DFT results

Within HSE, PbTi4(PO4)6 (space group R-3) is found to have a calculated bandgap energy of 4.55 eV.
Within HSE06+D3, Cd3BeSe4 (space group P-43m) is found to have a calculated bandgap energy of 2.22 eV.
Mg16Zr16BN32 (space group P1) (no spin) was studied in r²SCAN, where its calculated bandgap energy equals 0.00 eV.
Within HSE06 with spin-orbit coupling, LaAlTeO6 (space group P-31c) is found to have a calculated bandgap energy of 5.63 eV.
Measurements on BaIn2O4 (monoclinic, P21/c) find a band gap of 2.8 eV (powder, diffuse reflectance). BaIn2O4 (space group P6_322) was studied in HSE, where its calculated bandgap energy equals 2.82 eV.
Within HSE06+D3, Pb3(BO3)2 (space group C2/m) is found to have a calculated bandgap energy of 3.81 eV.
La4B6O15 (space group C2/c) was studied in HSE, where its calculated bandgap energy equals 6.53 eV.
Sr2Bi2O2Te3 (space group C2/m) was studied in an optimally tuned hybrid with spin-orbit coupling, where its calculated bandgap energy equals 1.01 eV.
Ge2Te3 (space group P-3) was studied in r²SCAN, where its calculated bandgap energy equals 1.48 eV.
Ag3SnTe4 (space group I-42m) was studied in r2SCAN+rVV10, where its calculated bandgap energy equals 0.00 eV.
Within DD-r2SCANH with spin-orbit coupling, Sr3Si2As4 (space group C2/c) is found to have a calculated bandgap energy of 1.71 eV.
CsYS2 (space group R-3m) was studied in HSE, where its calculated bandgap energy equals 3.07 eV.
Within G0W0 with spin-orbit coupling, SrSI (space group C2/m) is found to have a calculated bandgap energy of 4.72 eV.
YRu2RhB2 (space group Cmmm) was studied in r²SCAN, where its calculated bandgap energy equals 0.00 eV.
Within HSE, MnTi16Sn3O40 (space group P1) is found to have a calculated bandgap energy of 2.57 eV.
Within GW (G₀W₀@r2SCAN), BiScS3 (space group Pnma) (start: r²SCAN) is found to have a calculated bandgap energy of 2.38 eV.
Li5GaGe2O8 (space group P2_1) was studied in r²SCAN, where its calculated bandgap energy equals 3.85 eV.
InGa2As3 (space group Cc) was studied in HSE, where its calculated bandgap energy equals 1.00 eV.
Within HSE, Ca12PbTi11(BO3)24 (space group P-1) is found to have a calculated bandgap energy of 4.66 eV.
SmBi3O6 (space group P2_1/c) was studied in HSE (remark: 4f levels left out), where its calculated bandgap energy equals 3.40 eV.
Within r2SCAN+rVV10, Sr3B2S6 (space group C2/c) is found to have a calculated bandgap energy of 2.59 eV.
Ca3AuN (space group Pnma) was studied in HSE, where its calculated bandgap energy equals 0.00 eV.
Within r2SCAN+U, Zn2NiTeO6 (space group C2/c) is found to have a calculated bandgap energy of 1.17 eV.
MgHgZn2S4 (space group I-42m) was studied in G0W0 with spin-orbit coupling, where its calculated bandgap energy equals 3.04 eV.
Within r²SCAN, TlNiS (space group P2_1/c) is found to have a calculated bandgap energy of 0.00 eV.
Within HSE, cubic antiperovskite Ba3SbN is found to have a calculated bandgap energy of 0.53 eV.
Experiment gives Ag2CdGeS4 (orthorhombic, Pna2_1, Pna21) a band gap of 2.32 eV. Ag2CdGeS4 (space group Pmn2_1) was studied in G0W0 with spin-orbit coupling, where its calculated bandgap energy equals 1.85 eV.
Within HSE06+D3, AgZnGaS3 (space group Cm) is found to have a calculated bandgap energy of 2.03 eV.
Within an optimally tuned hybrid with spin-orbit coupling, Ga2GeI8 (space group C2/m) is found to have a calculated bandgap energy of 3.39 eV.
CdC6O4N2H2 (space group P2_1/c) was studied in r2SCAN+rVV10, where its calculated bandgap energy equals 2.44 eV.
Rb2Zn3F8 (space group R-3m) was studied in HSE, where its calculated bandgap energy equals 6.54 eV.
Within HSE, KAg2SbS4 (space group I-42m) is found to have a calculated bandgap energy of 1.27 eV.